crystal	space group	case	theory	remark	result	observed
damiaoite (PtIn2)	-	Co-for-In substitution (Co_In), sublattice concentration 1/16	hybrid DFT (HSE06)	-	DOS within ~0.4 eV of EF 0.342 states/eV per atom; electron spin polarization in an energy window around EF 0.34 %; net spin magnetization integrated over the cell 2.306 Bohr magnetons; maximum local spin moment 2.214 Bohr magnetons	-
Cs3KNiO4	Cm	-	DFT-PBEsol	-	DOS within ~0.4 eV of EF 0.642 states/eV per atom; electron spin polarization in an energy window around EF -80.55 %; maximum local spin moment 0.855 Bohr magnetons; ΔE_mix vs. C2/m Cs4NiO4 and C2/m K4NiO4 6.554 meV/atom	-
HfGeSe	P4/nmm	-	DFT-PBEsol	-	average volume per atom 18.3 A^3/atom	volume 18.61 Å³/atom (diffraction)
YScCu	-	(110)-oriented slab, thickness t ≈ 12 Å (ordered-cell indices), Pd substitution at the outermost Cu sites	DFT-PBEsol	-	DOS within ~0.2 eV of EF 1.250 states/eV per atom; electron spin polarization in an energy window around EF 5.15 %; maximum local spin moment 0.096 Bohr magnetons	-
Cs2SrSe2O8	R-3m	-	DFT-PBEsol	doubtful	hole effective mass (harmonic mean over directions) 7.928 m₀	-
MgZr12Al3	P4/mmm	In-for-Al substitution (In_Al) (site 2 of 2), sublattice concentration 1/6	r2SCAN+rVV10	doubtful: it includes the strain energy of another functional's geometry	ΔE_sub 0.04 eV	-
TiGeO4	C2/m	(110) facet, 3.5 Å thick layer	HISS	-	ionization potential (IP) 9.69 eV	-
Ca2AgCu2	C2/c	-	hybrid DFT (HSE06)	-	computed VBM–CBM gap 0.00 eV	-
Cd3ZnSe3Te	Cm	(010) facet, 8.6 Å thick layer	HISS	-	ionization potential (IP) 6.49 eV	-
CuBiO2	C2/m	-	AM05	-	electron effective mass 0.41 m₀	-
CoPtPdNi	I-4m2	-	DFT-PBEsol	-	longitudinal wave speed cL in a polycrystal 5.244 km/s; shear sound speed (polycrystalline) 2.791 km/s; elastic Debye temperature θD 397.3 K	-
yttrium disilicide (YSi2)	P6/mmm	Na-for-Si substitution (Na_Si), 6.25% Na doping	HSE03	doubtful	DOS within ~0.4 eV of EF 0.439 states/eV per atom	-